| formula | symmetry | theory | remark | energy of formation [eV per atom] | experiment |
|---|---|---|---|---|---|
| NbWMo2Ge8 (niobium tungsten molybdenum germanide) | Pmmm | MACE-MPA-0 (machine-learned potential) | - | -0.1 | - |
| Na2ZnTe2 (sodium zinc telluride) | P21/c | MS2 | doubtful: it includes the strain energy of another functional's geometry | -0.7 | - |
| chalcopyrite CuInS2 | - | DFT-r2SCAN | doubtful: it includes the strain energy of another functional's geometry | -0.7 | formation enthalpy -221.7 kJ/mol |
| SnGe3Te4 | Cmmm | DFT-PBE | - | -0.1 | - |
| MgZn2CdO4 (magnesium zinc cadmium oxide) | Pm | DFT-PBEsol | - | -1.7 | - |
| Sn3SiS4Se4 | P-3m1 | PET-OMAD-S+D3(BJ) (machine-learned potential) | - | -0.4 | - |
| W3MoS6Se2 | Imm2 | PBE+D3(BJ) | - | -0.9 | - |
| Pb3Sn3WO12 (lead tin tungsten oxide) | R3 | rSCAN | doubtful: it includes the strain energy of another functional's geometry | -1.7 | - |
| Ag-Cu-Pb compound Ag3Cu3Pb2 | Pmm2 | TPSS | doubtful: it includes the strain energy of another functional's geometry | 0.2 | - |
| VPtS4 (vanadium platinum sulfide) | P2/m | PBE+D3(BJ) | - | -0.6 | - |
| BaPtSi (barium platinum silicide) | P213 | DFT-PBE | - | -0.9 | - |
| TaSi2CGe2 | Imm2 | optB86b-vdW | doubtful: it includes the strain energy of another functional's geometry | 0.3 | - |
| In3GaAl2N6 (indium gallium aluminum nitride) | P3m1 | PET-OMAD-S (machine-learned potential) | - | -0.5 | - |
| KNbO3 | P4mm | DFT-PBE | - | -2.5 | KNbO3 (orthorhombic perovskite, Amm2): formation enthalpy -1336 kJ/mol (powder, 298 K, oxide melt solution calorimetry with thermochemical cycle) |
| Al3Ga2P5 (aluminum gallium phosphide) | R3m | DFT-PBEsol | - | -0.5 | - |
| ZrGeO4 | I-4m2 | MS2 | doubtful: it includes the strain energy of another functional's geometry | -2.5 | - |
| KNaVNbO6 | Pmmm | rSCAN | doubtful: it includes the strain energy of another functional's geometry | -2.5 | - |
| MnZnTe2 | R3m | DFT-PBE | not the ground state; doubtful: it includes the strain energy of another functional's geometry | -0.3 | - |
| AlSb (aluminum antimonide) | F-43m | MACE-MPA-0 (machine-learned potential) | - | -0.2 | formation enthalpy -50.4 kJ/mol, or -0.261 eV/atom (298 K) |
| Ca3BAsO3 | P63/mmc | r2SCAN+D3(BJ)-ATM | doubtful: it includes the strain energy of another functional's geometry | -2.7 | - |
| MoZrS4 (molybdenum zirconium sulfide) | Cmmm | PET-OMAD-S (machine-learned potential) | - | -0.9 | - |
| Pd2Au3Cu2Si3 (palladium gold copper silicide) | P2/m | DFT-PBEsol | - | -0.2 | - |
| NaLiTa2O4 (sodium lithium tantalum oxide) | P-3m1 | DFT (LDA) | doubtful: it includes the strain energy of another functional's geometry | -2.6 | - |
| CdZnS2 (cadmium zinc sulfide) | P-6m2 | rVV10 | - | -0.5 | - |